* hexagonal Fe$_{6}$GaGe (space group P$\bar{6}$m2), -2% biaxial strain in the (0001) plane: DFT (r2SCAN) volume 11.9 A^3/atom
* tetragonal Fe$_{2}$Pt$_{2}$PdNi (space group P4mm): DFT (PBEsol) volume 13.1 A^3/atom
* monoclinic CdHgZn$_{6}$Te$_{8}$ (space group Cm), -3% uniaxial strain along [010]: PET-OMAD-S (machine-learned potential) volume 29.2 A^3/atom
* rhombohedral MgLa$_{2}$ZrO$_{6}$ (space group R$\bar{3}$), +1.5% biaxial strain in the (0001) plane: DFT (PBEsol) volume 13.2 A^3/atom
* tetragonal ScTa$_{2}$In$_{4}$ (space group I4/mmm): r2SCAN+D3(BJ)-ATM volume 20.9 A^3/atom
* VZnCd2Ga3 (space group C2/m): DFT (r2SCAN) volume 17.7 A^3/atom
* InSb (space group P-6m2): DFT (r2SCAN) volume 27.0 A^3/atom [measured: InSb (F-43m): volume = 33.98 Å³/atom (diffraction)]
* rhombohedral CsAsCl$_{6}$ (space group R$\bar{3}$m): hybrid DFT (HSE06) volume 32.4 A^3/atom
* triclinic GaSe$_{2}$ (space group P1), +0.8% uniaxial strain along [100]: hybrid DFT (HSE06) volume 26.9 A^3/atom
* rhombohedral Mn$_{4}$Ir$_{2}$Co (space group R$\bar{3}$m): DFT (r2SCAN) volume 14.7 A^3/atom
* RbIn3I4 (space group Cmmm): hybrid DFT (HSE06) volume 45.6 A^3/atom
* hexagonal SiSe$_{2}$ (space group P6$_{3}$22): r2SCAN+rVV10 volume 33.5 A^3/atom [measured: SiSe2 (Ibam): volume = 28.28 Å³/atom (diffraction)]
* C6H10INO2 (space group P-1): rVV10 (remark: doubtful: the cell isn't fully relaxed) volume 9.9 A^3/atom [measured: volume = 10.57 Å³/atom (293 K, diffraction)]
* orthorhombic Sc$_{2}$AgZn (space group Pmma): DFT (PBEsol) volume 18.7 A^3/atom
* tetragonal CeScSi (space group I4/mmm): mBEEF (remark: doubtful: the cell isn't fully relaxed) volume 24.5 A^3/atom [measured: volume = 24.26 Å³/atom (diffraction)]
* hexagonal TeSe (space group P6$_{3}$/mmc): r2SCAN-L volume 27.0 A^3/atom
* monoclinic Ag$_{2}$InBi$_{2}$ (space group P2$_{1}$/m): DFT (PBEsol) volume 25.0 A^3/atom
* cubic Au$_{7}$Ge (space group Fm$\bar{3}$m): rSCAN volume 17.8 A^3/atom
* orthorhombic TiCl$_{2}$ (space group Fmm2): r2SCAN+D3(BJ) volume 19.2 A^3/atom
* rhombohedral AgCu$_{2}$Al$_{4}$ (space group R$\bar{3}$m): DFT (PBEsol) volume 14.8 A^3/atom
* monoclinic Cu$_{3}$POSe$_{3}$ (space group Cm): SevenNet-0 (machine-learned potential) volume 18.7 A^3/atom
* rhombohedral Ba$_{2}$NCl (space group R$\bar{3}$m): PET-OMat-S (machine-learned potential) volume 28.7 A^3/atom
* Ag6AsPS6 (space group R3), at 1.5 GPa: vdW-DF2 volume 23.6 A^3/atom
* Zn4SeSTe2 (space group Aem2): Stillinger-Weber (force field) volume 24.8 A^3/atom
* monoclinic InCu$_{2}$Sb (space group P2$_{1}$/m): PET-OMat-S (machine-learned potential) volume 18.8 A^3/atom
* cubic Mo$_{3}$Rh (space group Pm$\bar{3}$n): DFT (PBEsol) volume 15.0 A^3/atom
* tetragonal Dy$_{2}$RePt$_{3}$Si$_{4}$ (space group P$\bar{4}$m2): DFT (PBEsol) volume 16.9 A^3/atom
* trigonal Cd$_{6}$Ni$_{2}$Pt (space group P$\bar{3}$m1): MACE-MPA-0 (machine-learned potential) volume 18.0 A^3/atom
* triclinic C$_{12}$H$_{10}$Cl$_{2}$ZnN$_{2}$O$_{4}$ (space group P$\bar{1}$), -1.5% uniaxial strain along [100]: PET-MAD-S 1.6+D3(BJ) (machine-learned potential) volume 10.2 A^3/atom
* trigonal TiO$_{2}$ (space group P3$_{1}$21): AM05+U volume 20.4 A^3/atom [measured: TiO2 (P42/mnm): volume = 10.39 Å³/atom (diffraction)]
* orthorhombic BaCuO$_{2}$ (space group Cmmm), +1.6% uniaxial strain along [010]: BEEF-vdW volume 16.2 A^3/atom
* MnCo2In (space group Fm-3m): rSCAN volume 13.4 A^3/atom